Calculated properties

When Ca$_{2}$YP (space group P4mm, no. 99) is calculated with DFT-r2SCAN (remark: the magnetic order is undecided), the largest local moment is 0.05 μ_B, the magnetization is 0.03 T and the unsigned degree of spin polarisation at E$_{F}$ is 16 %.
When V$_{2}$O$_{3}$ (space group P$\bar{1}$, no. 2) is calculated with r2SCAN+U, the largest local moment is 1.44 μ_B, the magnetization is 0.00 T and the energy by which FM order is favored over the best competing order is -12 meV per magnetic atom. When V2O3 (monoclinic, C2/c) is measured, the ordered moment is 1.2 μB (for V, low-temperature insulating phase).
We ran r2SCAN+U+rVV10 on MnFeO2(OH) (space group P63mc) and found that its largest local moment is 4.07 μ_B, its magnetization is 0.00 T and its energy by which FM order is favored over the best competing order is -181 meV per magnetic atom.
When Co$_{2}$Pd$_{3}$Ge$_{3}$ (space group P6$_{3}$/mcm, no. 193) is calculated with DFT-r2SCAN, the largest local moment is 1.54 μ_B, the magnetization is 0.15 T, the unsigned degree of spin polarisation at E$_{F}$ is 13 % and the energy by which FM order is favored over the best competing order is 35 meV per magnetic atom.
We ran DFT-r2SCAN on C$_{3}$MnTa$_{4}$ (space group P6$_{3}$/mmc) and found that its largest local moment is 4.11 μ_B, its magnetization is 0.00 T, its unsigned degree of spin polarisation at E$_{F}$ is 0.00 % and its energy by which FM order is favored over the best competing order is -94 meV per magnetic atom.
When Na$_{4}$Mn$_{2}$Sc$_{3}$RhO$_{10}$ (space group P3m1, no. 156) is calculated with DFT-HSE06, the largest local moment is 3.94 μ_B, the magnetization is 0.00 T and the energy by which FM order is favored over the best competing order is -224 meV per magnetic atom.
We ran DFT-r2SCAN on hexagonal FeSe (space group P63/mmc) and found that its largest local moment is 3.29 μ_B, its magnetization is 0.00 T and its energy by which FM order is favored over the best competing order is -179 meV per magnetic atom.
When Ag2ZnRuO4 (space group C2/c) is calculated with DFT-r2SCAN (remark: the magnetic order is undecided), the largest local moment is 1.17 μ_B, the magnetization is 0.23 T, the unsigned degree of spin polarisation at E$_{F}$ is 100 % and the energy by which FM order is favored over the best competing order is 2 meV per magnetic atom.
When NbMo$_{6}$S$_{8}$ (space group R$\bar{3}$, no. 148) is calculated with DFT-r2SCAN, the largest local moment is 1.19 μ_B, the magnetization is 0.05 T, the unsigned degree of spin polarisation at E$_{F}$ is 31 % and the energy by which FM order is favored over the best competing order is 25 meV per magnetic atom.
When Th$_{2}$W$_{2}$O$_{7}$ (space group Fd$\bar{3}$m, no. 227) is calculated with r2SCAN+U, the largest local moment is 1.55 μ_B, the magnetization is 0.00 T and the energy by which FM order is favored over the best competing order is -43 meV per magnetic atom.
When Ni$_{2}$SiO$_{5}$ (space group P$\bar{1}$, no. 2) is calculated with DFT-HSE06, the largest local moment is 0.91 μ_B, the magnetization is 0.00 T and the energy by which FM order is favored over the best competing order is -3 meV per magnetic atom.
We ran DFT-PBEsol on Co20Al3B6 (space group Fm-3m) and found that its largest local moment is 1.12 μ_B, its magnetization is 0.73 T, its unsigned degree of spin polarisation at E$_{F}$ is 55 % and its energy by which FM order is favored over the best competing order is 33 meV per magnetic atom. As measured, it has an ordered moment of 0.6 μB (for Co, thermomagnetic measurement) and a saturation moment per atom of 0.41 μB (Cr23C6 type).
When Ti$_{2}$FeCoSi (space group Cm, no. 8) is calculated with DFT-r2SCAN, the largest local moment is 2.15 μ_B.
When MoPNSe$_{3}$ (space group Pmma, no. 51) is calculated with r2SCAN+rVV10, the largest local moment is 0.62 μ_B, the magnetization is 0.00 T, the unsigned degree of spin polarisation at E$_{F}$ is 0.00 % and the energy by which FM order is favored over the best competing order is -32 meV per magnetic atom.
When MnScF$_{7}$ (space group Imma, no. 74) is calculated with r2SCAN+U, the largest local moment is 2.40 μ_B, the magnetization is 0.00 T and the energy by which FM order is favored over the best competing order is -1 meV per magnetic atom.
When Sr$_{4}$CoN$_{3}$ (space group P2$_{1}$/c, no. 14) is calculated with DFT-r2SCAN, the largest local moment is 1.62 μ_B, the magnetization is 0.00 T and the energy by which FM order is favored over the best competing order is -9 meV per magnetic atom.
When Mo$_{2}$O$_{3}$ (space group Pbca, no. 61) is calculated with r2SCAN+U, the largest local moment is 1.71 μ_B and the magnetization is 0.00 T.
When Lu$_{2}$Mn$_{3}$Ru (space group P6$_{3}$/mmc, no. 194) is calculated with DFT-r2SCAN, the largest local moment is 3.51 μ_B, the magnetization is 0.00 T, the unsigned degree of spin polarisation at E$_{F}$ is 0.00 % and the energy by which FM order is favored over the best competing order is -245 meV per magnetic atom.
When Bi2Fe2O5 (space group P-3) is calculated with r2SCAN+U+rVV10 (remark: the magnetic order is undecided), the largest local moment is 4.05 μ_B, the magnetization is 0.00 T, the unsigned degree of spin polarisation at E$_{F}$ is 0.00 % and the energy by which FM order is favored over the best competing order is -163 meV per magnetic atom.
When Mn5PtAs2 (space group I4/mcm) is calculated with r2SCAN+rVV10, the largest local moment is 3.95 μ_B, the magnetization is 0.00 T, the unsigned degree of spin polarisation at E$_{F}$ is 0.00 % and the energy by which FM order is favored over the best competing order is -93 meV per magnetic atom.
We ran r2SCAN+rVV10 on NiCoTe3 (space group P312) (remark: the magnetic order is undecided) and found that its largest local moment is 0.32 μ_B, its magnetization is 0.02 T, its unsigned degree of spin polarisation at E$_{F}$ is 10 % and its energy by which FM order is favored over the best competing order is 4 meV per magnetic atom.
When Ni$_{2}$MoO$_{5}$ (space group I4$_{1}$/amd, no. 141) is calculated with r2SCAN+U, the largest local moment is 1.66 μ_B, the magnetization is 0.00 T and the energy by which FM order is favored over the best competing order is -25 meV per magnetic atom.
When V8Cr4Ni3Si (space group Cmmm) is calculated with DFT-r2SCAN, the largest local moment is 2.14 μ_B, the magnetization is 0.00 T, the unsigned degree of spin polarisation at E$_{F}$ is 0.00 % and the energy by which FM order is favored over the best competing order is -217 meV per magnetic atom.
We ran r2SCAN+U+rVV10 on Ta2VO7 (space group Cmmm) (remark: the magnetic order is undecided) and found that its largest local moment is 0.81 μ_B, its magnetization is 0.00 T and its energy by which FM order is favored over the best competing order is 0.0 meV per magnetic atom.